PW91 gives the (110) surface of Ge2Si3 in C2/m (7.7 Å film, hydrogen-capped) an E_vac − E_CBM of 3.4 eV.

DFT-r2SCAN predicts that a (110) slab of stishovite (SiO2) (5.9 Å film) has an E_vac − E_CBM of 3.5 eV. Measurements on SiO2 (amorphous) find an electron affinity of 0.9 eV (300 K, approximate).

DFT-PBEsol gives a (010) slab of monoclinic HfO2 (7.8 Å film) an E_vac − E_CBM of 1.8 eV. In the lab, HfO2 (phase not stated) shows an electron affinity of 2.7 eV.

DFT-PBE gives a sheet of WS2 in P63/mmc (2 layers) an E_vac − E_CBM of 3.7 eV. In experiments on WS2 (R3m), the electron affinity is 3.62 eV (film, 1 layer, inverse photoemission with UPS).

BLYP predicts that a (100) slab of orthorhombic LiGaSSe in #31 (9.7 Å film) has an E_vac − E_CBM of 3.6 eV.

DFT-PBE predicts that the (010) surface of ottemannite Sn2S3 in Pnma (7.6 Å film) has an E_vac − E_CBM of 3.9 eV. Measurements on Sn2S3 (Pnma) find an electron affinity of 3.56 eV (single crystal, 300 K, XPS and IPES).

DFT (LDA) predicts that a (0001) slab of A-type Y2O3 (17.7 Å film) has an E_vac − E_CBM of 2.4 eV. When Y2O3 (Ia-3) is measured, the electron affinity is 1.84 eV.

DFT-PBE gives a (001) thin film of ZrGeO4 (about 11 Å thick) an E_vac − E_CBM of 3.9 eV.

DFT-HSE06 gives a (110) slab of cubic ZnTe in #216 (10.9 Å film) an E_vac − E_CBM of 3.2 eV. Experimentally, ZnTe (F-43m) has an electron affinity of 3.53 eV.

DFT-HSE06 predicts that an atomically thin sheet of ordered Al0.25Ga0.75N has an E_vac − E_CBM of 2.4 eV.

DFT-PBE predicts that a (10-10) slab of rhombohedral InGaS3 in #155 (5.5 Å film) has an E_vac − E_CBM of 4.4 eV.

DFT-PBEsol predicts that a (11-20) slab of rhombohedral ordered GaAs0.8Sb0.2 in #160 (8.3 Å film) has an E_vac − E_CBM of 3.8 eV.